Simulation summary

With r²SCAN, we obtain for Mg5Pt4Zn4 (I4/m) a volume of 16.8 A^3/atom.
Calculations on SrGdAgSe₂S (Cmcm, No. 63) with r2SCAN+rVV10 yield a volume of 24.5 A^3/atom.
With r2SCAN+rVV10, we obtain for C₁₄H₁₈CuMo₄N₁₀O₁₃ (P1̄, No. 2) a volume of 10.1 A^3/atom.
Calculations on Cs₂PdBi₂ (Cmcm, No. 63) with r2SCAN+rVV10 yield a volume of 39.9 A^3/atom.
With r2SCAN+rVV10, we obtain for USe2Cl2 (C2/m) a volume of 28.0 A^3/atom.
Calculations on YSc₂Pd₄In (R3̄m, No. 166) with r²SCAN yield a volume of 18.6 A^3/atom.
With r2SCAN+rVV10, we obtain for Na₂AgYCl₆ (R3, No. 146) a volume of 25.0 A^3/atom.
With r²SCAN, we obtain for LiCaPb (P6̄m2, No. 187) a volume of 25.8 A^3/atom. Experimentally, it has a volume of 25.73 Å³/atom (293 K, diffraction).